In$_{2}$GaN$_{3}$ in P$\bar{3}$m1, no. 164 by DD-r2SCANH => theoretical E$_{gap}$ 1.50 eV
VSnSSe3 in Cm, on the lattice of ZrSnSSe3 by optB86b-vdW => theoretical E$_{gap}$ 0.00 eV
ScRhPdCd in F$\bar{4}$3m, no. 216 by DFT (PBEsol) => mean atomic volume 16.4 Å³/atom
NiCu2Sn2 in P-6m2, +3.6% shear strain between [1-100] and [0001] by MACE-MPA-0 (machine-learned potential) (remark: without LO-TO splitting) => highest optical phonon frequency at Γ 221 1/cm
Cd$_{3}$SnSeTe$_{3}$ in R3m, no. 160, in the Cd$_{3}$ZnSeTe$_{3}$ lattice by DFT (PBEsol) => theoretical min. direct gap 0.863 eV
FrRuCl$_{6}$ in R$\bar{3}$, no. 148 by DFT (PBEsol) (remark: not the ground state) => Debye temperature (elastic) 108.7 K
SnHfSi$_{2}$O$_{8}$ in Cmmm, no. 65 by DFT-LDA => directional harmonic mean hole mass ⟨1/m$_{h}$*⟩⁻¹ 1.508 mₑ
CdHgZn$_{2}$Te$_{4}$ in R3m, no. 160 by HSE06 hybrid DFT => formation energy from the elements -0.51 eV atom⁻¹
RuLaBa2O6 in R-3, #148 by WC (remark: not the ground state) => largest atomic spin magnetic moment 1.859 μB [expt.: RuLaBa2O6 (P-1): ordered moment 1.96 μB (powder, for Ru, neutron diffraction)]
VRh in P4/mmm by PET-OMat-S (machine-learned potential) (remark: without LO-TO splitting) => highest optical phonon frequency at Γ 231 1/cm
CrSn$_{4}$ in Im$\bar{3}$m, no. 229 by DFT-LDA => mean atomic volume 23.5 Å³/atom
TaIrCu in Imm2, no. 44 by HSE06 hybrid DFT => density of states N(E) averaged over approximately E$_{F}$ ± 0.2 eV 0.392 states/eV per atom, Fermi velocity averaged over the Fermi surface 6.169 10⁵ m/s
Ru3Cu2Al5 in P2/m by HSE06 hybrid DFT => mean atomic volume 13.1 Å³/atom
Li2HgS2 in I4/mmm by PET-OMat-S (machine-learned potential) => lowest zone-center optical phonon frequency (negative if imaginary) -28.88 1/cm
Mg$_{3}$HfZr$_{5}$ in Cm, no. 8 by PET-OMAD-S (machine-learned potential) => S-wave velocity of the polycrystalline material 2.064 km/s, Debye temperature (elastic) 244.2 K
FrCsRhF5 in Pmmm by HSE06 hybrid DFT => theoretical E$_{gap}$ 2.57 eV
NaScSe$_{2}$ in P$\bar{3}$m1, no. 164 by BEEF-vdW => mean atomic volume 23.8 Å³/atom
MgGdPtGe$_{2}$ in I$\bar{4}$m2, no. 119 by HSE06 hybrid DFT => lowest zone-center optical phonon frequency (negative if imaginary) 74.98 1/cm
AuAgCl$_{6}$ in R$\bar{3}$, no. 148, ε$_{biax}$ = -1.5% in the (0001) plane by DFT-LDA => lowest zone-center optical phonon frequency (negative if imaginary) 52.13 1/cm
Mo$_{4}$AlSiN$_{2}$ in P$\bar{6}$m2, no. 187 by HSE06 hybrid DFT (remark: doubtful: it includes the strain energy of another functional's geometry) => formation energy from the elements -0.13 eV atom⁻¹
AlB2-type scandium diboride by r2SCAN meta-GGA => formation energy from the elements -0.92 eV atom⁻¹ [expt.: formation enthalpy -307 kJ/mol (AlB2 type, solution calorimetry)]
LaAgGa$_{2}$ in R$\bar{3}$m, no. 166 by PET-OMAD-S (machine-learned potential) => elastic constant C$_{44}$ 35.67 GPa, VRH Poisson's ratio 0.320, longitudinal sound velocity v$_{l}$ (polycrystalline) 3.704 km/s, S-wave velocity of the polycrystalline material 1.905 km/s, Debye temperature (elastic) 228.5 K
Li$_{2}$PbGeCl$_{6}$ in R3, no. 146 by GW (G0W0@HSE06) => theoretical E$_{gap}$ 5.95 eV
In$_{3}$Ga$_{3}$AlSb$_{7}$ in R3m, no. 160 by DFT (PBEsol) => formation energy from the elements -0.08 eV atom⁻¹